Simulation summary

- Ag2 In2 Mg1 Sr1 (P-3m1, No. 164), under +4.5% shear between [1-100] and [0001]: GGA-PBEsol electronic DOS in a window of about ±0.2 eV centered on the Fermi energy 0.429 states/eV per atom, energy relative to the unstrained structure 2.623 meV atom⁻¹, τ_shear 0.801 GPa
- P4 V1 (C2/c, No. 15), -2.4% (100) biaxial strain, out-of-plane dimension fixed: HSE (remark: without LO-TO splitting) top zone-centre optical mode 545 cm^-1
- Al1 O6 Pb2 Ta1 (Fm-3m, No. 225): GGA-PBEsol elastic stiffness constant C44 110.0 GPa, Poisson's ratio (Voigt–Reuss–Hill average) 0.279, polycrystalline longitudinal sound velocity 5.669 km s⁻¹, S-wave velocity of the polycrystalline material 3.140 km s⁻¹, Debye temperature from elastic wave velocities 455.1 K
- Si5 Sn1 (Imm2, No. 44): GFN1-xTB (tight binding) Hill shear modulus 39.89 GPa, polycrystalline Young's modulus (Hill) 103.4 GPa, Poisson's ratio (Voigt–Reuss–Hill average) 0.296, empirically predicted hardness HV 6.023 GPa, polycrystalline longitudinal sound velocity 6.679 km s⁻¹, S-wave velocity of the polycrystalline material 3.597 km s⁻¹
- K2YCoO4 (Pm): LC-ωPBE calculated energy band gap 9.17 eV
- Ag1 Al2 Ru2 Ti1 (Cmmm, No. 65): r²SCAN electronic DOS in a window of about ±0.2 eV centered on the Fermi energy 0.529 states/eV per atom
- Ga2 W1 (Cmcm, No. 63): MS-B86bl volume per atom 15.0 Å3/atom
- TaNbAl (I4mm): r²SCAN resistivity ρ at 300 K 60.9 μΩ cm
- Pt2 Se6 Zr1 (P-3m1, No. 164): LDA (remark: doubtful: it includes the strain energy of another functional's geometry) heat of formation -0.71 eV atom⁻¹
- C1 N3 Ti4 (Pmmm, No. 47): HSE electronic DOS in a window of about ±0.2 eV centered on the Fermi energy 0.309 states/eV per atom, Hill shear modulus 209.4 GPa, polycrystalline Young's modulus (Hill) 510.9 GPa, Poisson's ratio (Voigt–Reuss–Hill average) 0.220, polycrystalline longitudinal sound velocity 10.41 km s⁻¹, S-wave velocity of the polycrystalline material 6.236 km s⁻¹
- Cd3Hg3Se2Te3S (Cm): HSE calculated energy band gap 0.60 eV
- Co1 Ge1 Ir1 Si1 (Pmn2₁, No. 31): BEEF-vdW electronic DOS in a window of about ±0.2 eV centered on the Fermi energy 0.579 states/eV per atom
- ordered Cs₀.₅Rb₀.₅H₂N (Pm, No. 6), with the lattice vectors of CsKH₄N₂: GGA-PBEsol lowest zone-centre optic mode frequency (negative when imaginary) 36.20 cm^-1, relative permittivity εr (electronic contribution, averaged over directions) 2.943, directionally averaged long-wavelength refractive index 1.716
- IrCuAl2 (P-6m2): vdW-DF2 electronic DOS in a window of about ±0.2 eV centered on the Fermi energy 0.531 states/eV per atom, ⟨vF⟩ 5.083 10⁵ m/s
- ordered Ga₀.₄Al₀.₆N (Imm2, No. 44): PBEsol+D3 calculated min. direct gap 3.154 eV; vs experiment: Ga0.4Al0.6N (alloy, P63mc): band gap = 5.0 eV (film, 10 K, band-edge photoluminescence peak)
- Cr1 Ni3 Zn2 (P4/mmm, No. 123): HSE (remark: without LO-TO splitting) top zone-centre optical mode 282 cm^-1
- ordered Ba₂SeBr₀.₅Cl₁.₅ (Cm, No. 8), with the lattice vectors of Sr₄Se₂BrCl₃: HSE calculated min. direct gap 3.894 eV
- cubic antiperovskite Ca₃SnO, biaxially strained by +1.5% in the (111) plane: B1WC volume per atom 22.4 Å3/atom; vs experiment: unstrained Ca3SnO (Pm-3m): volume = 22.59 Å³/atom (diffraction)
- F4 Fe1 (Cmmm, No. 65), [100] axis strained uniaxially by +1.5%: r2SCAN+rVV10 (remark: not the ground state; doubtful: two programs disagree under rVV10) cell length a 5.972 Å, lattice constant b 6.719 Å, mean strain normal to the load axis 0.874 %
- Hf2 Ni1 W1 (P4/mmm, No. 123), with the lattice vectors of Ti₂WNi: MS0 electronic DOS in a window of about ±0.2 eV centered on the Fermi energy 0.725 states/eV per atom, ⟨vF⟩ 4.158 10⁵ m/s
- L12 CrPd3 (Pm-3m), -1% uniaxial strain along [001]: LDA electronic DOS in a window of about ±0.4 eV centered on the Fermi energy 1.215 states/eV per atom, highest spin magnetic moment among all atomic sites 2.853 μ_B
- HfTaN (P3m1): PET-OMat-S (machine-learned potential) volume per atom 14.4 Å3/atom
- GeSe2 (P63mc), -4.5% biaxial strain in the (0001) plane, other dimensions held: r²SCAN calculated energy band gap 0.00 eV; vs experiment: unstrained GeSe2 (amorphous): optical gap = 2.24 eV (298 K, approximate)
- cubic SnTe, [001] axis strained uniaxially by -2.25%: LDA energy relative to the unstrained structure 7.970 meV atom⁻¹, uniaxial stress (+ tensile, − compressive) -3.833 GPa